Calculated properties

At the the Bethe-Salpeter equation (on r2SCAN's bands, from G0W0's gap) level, pseudowollastonite-type barium metagermanate [C2/c] (gap: G0W0) shows a calculated first bright exciton energy (based on the G0W0 gap) of 5.91 eV. According to r2SCAN, of the electrons alone, LiTlO2 [Fd-3m] has a RI of 2.215 and a birefringence of 0.000. At the r2SCAN+rVV10 level, AcGaSi [P-6m2] shows a magnetization M of 0.00 Bohr magnetons per atom. At the HSE06+D3 level, LiCd₂BrCl₄ [R3m] shows an ε(0) of 7.5. At the r²SCAN level, Ti₃B₄C [R-3m] shows a mass per unit volume of 4.62 g/cc, a formation energy with respect to competing phases of 8 meV/atom, a cohesion energy of 6.88 eV/atom and a density of states at the Fermi energy of 0.11 per eV per atom. At the r2SCAN+rVV10, averaged at 300 K level, In₂TeSe₂ [R3m] shows a mean hole effective mass mh* of 1.006 mₑ. According to GGA-PBEsol, BaHg₄In₂Ge₂ [P4/mmm] (wavelength: 532, thickness: 10) has a plasma energy (minimum over polarisation directions) of 4.84 eV, a reflectance (532 nm) of 72 %, a plasmonic quality factor −ε1/ε2 at 532 nm of 0.90, a L* colour parameter of 88, a colour coordinate a* of 0.00 and a CIE 1976 colour parameter b* of 3. According to r2SCAN, of the electrons alone, at long wavelengths, barium perrhenate [I-4m2] has a RI of 1.567 and a birefringence of 0.038. According to GGA-PBEsol, Mg₂Rh₃Al₂ [I4/mmm] has a ρel-ph (T = 300 K, lowest-resistivity direction) of 3.12 μΩ-cm, an electrical resistivity anisotropy ratio (max/min) of 1.18, a ρph(77 K) from Ziman's resistivity formula of 0.35 μΩ-cm, a phonon-limited TCR at room temperature of 0.40 % per K, a Drude relaxation time at room temperature of 70.4 fs and a plasma frequency (PBEsol) of 4.60 eV. At the r²SCAN level, LiPtZnAl [F-43m] shows a mass per unit volume of 8.85 g/cc, a formation energy with respect to competing phases of 4 meV/atom, a cohesion energy of 3.82 eV/atom and a density of states at the Fermi energy of 0.27 per eV per atom. At the r²SCAN level, Li₈ZrO₆ [R-3] shows a mass per unit volume of 3.04 g/cc, a formation energy with respect to competing phases of -2 meV/atom and a cohesion energy of 4.74 eV/atom. In experiments on Li8ZrO6 (R-3), the density is 2.99 g/cm³. At the HSE level, KNbN2 [Pna21] shows a calculated minimum direct energy gap of 3.04 eV, a mass per unit volume of 3.59 g/cc and a formation energy with respect to competing phases of -183 meV/atom. At the HSE level, BeGaBO₄ [I-4] shows a calculated minimum direct energy gap of 6.74 eV, a mass per unit volume of 4.17 g/cc and a formation energy with respect to competing phases of 7 meV/atom. At the r²SCAN level, RbNaSiO₃ [Pna2₁] shows a magnetization M of 0.00 Bohr magnetons per atom. At the r2SCAN+rVV10 level, Ba₂CaBr₃Cl₃ [P-62m] shows a magnetization M of 0.00 Bohr magnetons per atom. According to r²SCAN, GaSi₃P [R3m] has a magnetization M of 0.00 Bohr magnetons per atom. According to HSE, BWO [Fmm2] has a mean atomic volume of 14.2 Å3/atom. Experimentally, Bi2WO6 (Pca21) has a volume of 13.53 Å³/atom (296 K, diffraction). At the r²SCAN level, Li₃Pt₂Bi₂ [P-4m2] shows a mean atomic volume of 18.8 Å3/atom. According to r2SCAN+rVV10, Li₂ZnGa [R-3m] has a width of the transparency window above the lowest plasmon of 0.00 eV, a width of the photon-energy range with indefinite permittivity of 0.00 eV, a chroma in the L*a*b* color space of 49, a L* colour parameter of 68, a colour coordinate a* of 49 and a CIE 1976 colour parameter b* of 7. At the r2SCAN+rVV10 level, Ti₃RhH [P4₂/mmc] (remark: the magnetic order is undecided) shows a max. atomic moment of 0.38 μB, a magnetic polarization J of 0.04 T, an unsigned degree of spin polarisation at EF of 3 % and a lowest energy among non-FM spin configurations, referenced to FM of 2 meV per magnetic atom. According to r²SCAN, Li₃AuTe₂ [Pn-3m] has a magnetization M of 0.00 Bohr magnetons per atom. At the r²SCAN level, InGeP [Imm2] shows a mass per unit volume of 4.84 g/cc, a cohesion energy of 3.35 eV/atom and a density of states at the Fermi energy of 0.156 per eV per atom. According to r2SCAN+rVV10, Sr₂PtGaGe₂ [P3m1] has a mean atomic volume of 24.3 Å3/atom. At the r2SCAN+rVV10 level, LiTl₃F₄ [Cmm2] shows a magnetization M of 0.00 Bohr magnetons per atom. According to r²SCAN, K2TiH6 [P-62m] has a mean atomic volume of 11.4 Å3/atom. According to HSE, RbK(IO₃)₂ [R3] has a calculated minimum direct energy gap of 5.73 eV. According to r²SCAN, Na₃ScBr₆ [P2₁/c] has an ε(0) of 10.1. According to scattering in proportion to the density of states in r2SCAN, Li₂TbTl [Fm-3m] (temperature: 300, doping: 20) has a thermoelectric power for 10²⁰ electrons/cm³ at room temperature assuming a relaxation time inversely proportional to the density of states of 4 μV K⁻¹ and a thermoelectric power for 10²⁰ holes/cm³ at room temperature in the DOS scattering model of 20 μV K⁻¹. At the r²SCAN level, Rh₂PbBi [P-6m2] shows a mass per unit volume of 12.42 g/cc, a formation energy with respect to competing phases of -1 meV/atom, a cohesion energy of 4.17 eV/atom and a density of states at the Fermi energy of 0.46 per eV per atom. At the r²SCAN level, Sr2BiTaO6 [P21] shows a mean atomic volume of 14.9 Å3/atom. At the r²SCAN level, defect chalcopyrite cadmium gallium sulfide shows a mass per unit volume of 3.95 g/cc and a formation energy with respect to competing phases of -30 meV/atom. Experiment gives CdGa2S4 (I-4) a density of 4.03 g/cm³ (defect chalcopyrite). At the r²SCAN level, IrCd₄ [Im-3m] shows a mass per unit volume of 8.86 g/cc, a cohesion energy of 2.32 eV/atom and a density of states at the Fermi energy of 0.51 per eV per atom.